Ge5 Li2 O13 Sr2 in No. 2
functional: r2SCAN
E_form: -2.19 eV/atom

LaReN3 in R-3c
functional: optB86b-vdW
E_form: -0.98 eV/atom

S1 Te3 Zn4 in No. 160
functional: r2SCAN
E_form: -0.61 eV/atom

orthoferrite TbFeO3
functional: r2SCAN+U
E_form: -2.89 eV/atom
measured: formation enthalpy = -1384 kJ/mol (compiled experimental thermochemistry)

As3 Ga5 Te3 in No. 8
functional: r2SCAN+rVV10
E_form: -0.39 eV/atom

MgZr2 intermetallic in No. 166
functional: rev-vdW-DF2
E_form: 0.04 eV/atom

Pt2In3 intermetallic in No. 164
functional: r2SCAN
E_form: -0.60 eV/atom

silver tin telluride Ag3SnTe3 in No. 14
functional: r2SCAN+rVV10
E_form: -0.05 eV/atom

CaPd6Sn4 intermetallic in No. 187
functional: r2SCAN+rVV10
E_form: -0.63 eV/atom

NdGaTe2 in P21/m
functional: r2SCAN+rVV10
E_form: -1.17 eV/atom

Pm5Ag3 intermetallic in No. 123
functional: r2SCAN
E_form: -0.21 eV/atom

Cr2 O4 Si1 in No. 70
functional: r2SCAN
E_form: -2.34 eV/atom

scandium hafnium antimonide ScHf2Sb in No. 63
functional: r2SCAN
E_form: -0.60 eV/atom

Sc5Pd2 intermetallic in No. 15
functional: r2SCAN
E_form: -0.51 eV/atom

Ge1 Te6 Ti1 in No. 12
functional: r2SCAN+rVV10
E_form: -0.34 eV/atom

gallium telluride Ga2Te5 in No. 12
functional: HSE06+D3
E_form: -0.27 eV/atom

dysprosium aluminum sulfide Dy4AlS2 in No. 63
functional: r2SCAN
E_form: -1.46 eV/atom

Ba2 C1 F2 N2 in No. 164
functional: r2SCAN
E_form: -2.32 eV/atom

C1 Er2 Mo2 Si2 in No. 12
functional: r2SCAN
E_form: -0.68 eV/atom

β-HfMo2O8 in C2/c
functional: r2SCAN+rVV10
E_form: -2.58 eV/atom

Ti3Cu4Ga4 in Immm
functional: r2SCAN
E_form: -0.29 eV/atom

stannite CuZn2InS4
functional: HSE06+D3
E_form: -0.79 eV/atom

Cl1 O3 Sm1 Ti1 in No. 12
functional: HSE06
E_form: -3.24 eV/atom

Ac3AlS6 in Cmc21
functional: r2SCAN+rVV10
E_form: -2.26 eV/atom

LiAlTe2 in I-42d
functional: r2SCAN+rVV10
E_form: -0.83 eV/atom

Ni3Cu4 intermetallic in No. 139
functional: r2SCAN
E_form: 0.03 eV/atom

Ca2MgPd2 intermetallic in No. 71
functional: r2SCAN
E_form: -0.66 eV/atom

aragonite-type LaBO3
functional: HSE06
E_form: -3.22 eV/atom

Heusler Pd2ZrIn
functional: r2SCAN
E_form: -0.75 eV/atom

cobalt gallium germanide Co3Ga2Ge in No. 65
functional: r2SCAN
E_form: -0.10 eV/atom

Cu2ZnGeSe2S2 in C2
functional: HSE06
E_form: -0.53 eV/atom

magnesium chromium boride MgCr2B6 in No. 71
functional: r2SCAN
E_form: -0.24 eV/atom